According to r²SCAN, Ga<sub>4</sub>CO<sub>4</sub> (I-4) (+1.5% uniaxial deformation along [110]) (remark: without LO-TO splitting) has a top zone-centre optical mode of 768 cm-1. According to PET-OMat-S (machine-learned potential), InHgBi2As2 (Pm) (on the lattice of CdHgBi2As2) (remark: without LO-TO splitting) has a top zone-centre optical mode of 148 cm-1. At the r²SCAN level, Cu<sub>2</sub>SnS<sub>3</sub> (Imm2) ((001) plane strained biaxially by +2%) (remark: without LO-TO splitting) shows a top zone-centre optical mode of 340 cm-1. According to r²SCAN, KGeH3 (R3m) (remark: without LO-TO splitting) has a top zone-centre optical mode of 1714 cm-1. At the PET-OMat-S (machine-learned potential) level, rocksalt PbSe (remark: without LO-TO splitting) shows a top zone-centre optical mode of 25 cm-1. Experiment gives it a zone-centre TO phonon of 5.4 meV, or 43.6 cm⁻¹ (far-infrared reflection). According to PBEsol, Zr2CoSi2 (C2/m) (-0.8% uniaxial strain along [010]) (remark: without LO-TO splitting) has a top zone-centre optical mode of 430 cm-1. At the PBEsol level, Cd5S3SeTe (R3m) (remark: without LO-TO splitting) shows a top zone-centre optical mode of 288 cm-1. According to LDA, TiSe (P6<sub>3</sub>/mmc) (-1% uniaxial deformation along [0001]) (remark: without LO-TO splitting) has a top zone-centre optical mode of 283 cm-1. According to PBEsol, C15 NbCr<sub>2</sub> ((001) plane strained biaxially by +0.5%) (remark: without LO-TO splitting) has a top zone-centre optical mode of 413 cm-1. According to r²SCAN+D3(BJ)-ATM, MgSc<sub>2</sub>SiN<sub>4</sub> (I-42m) (with the lattice vectors of MgGa<sub>2</sub>SiN<sub>4</sub>) (remark: without LO-TO splitting) has a top zone-centre optical mode of 892 cm-1. At the PBEsol level, KNaTiF<sub>6</sub> (P312) ((10-10) plane strained biaxially by +1%) (remark: without LO-TO splitting) shows a top zone-centre optical mode of 581 cm-1. At the PBEsol level, LiYF<sub>4</sub> (P4/mmm) (remark: without LO-TO splitting) shows a top zone-centre optical mode of 430 cm-1. In the lab, LiYF4 (I41/a) shows a highest zone-centre phonon of 447 cm⁻¹ (Raman). According to SevenNet-l3i5 (machine-learned potential), B<sub>3</sub>AlP<sub>3</sub>As (Amm2) (P = 1.5 GPa) (remark: without LO-TO splitting) has a top zone-centre optical mode of 762 cm-1. According to SevenNet-0 (machine-learned potential), WGe<sub>2</sub> (I4/mmm) (remark: without LO-TO splitting) has a top zone-centre optical mode of 196 cm-1. At the MACE-MPA-0 (machine-learned potential) level, HfCuSn (P6<sub>3</sub>mc) (remark: without LO-TO splitting) shows a top zone-centre optical mode of 207 cm-1. At the rVV10 level, Sb<sub>4</sub>Te<sub>4</sub>I<sub>3</sub>Cl (Cm) (remark: without LO-TO splitting) shows a top zone-centre optical mode of 180 cm-1.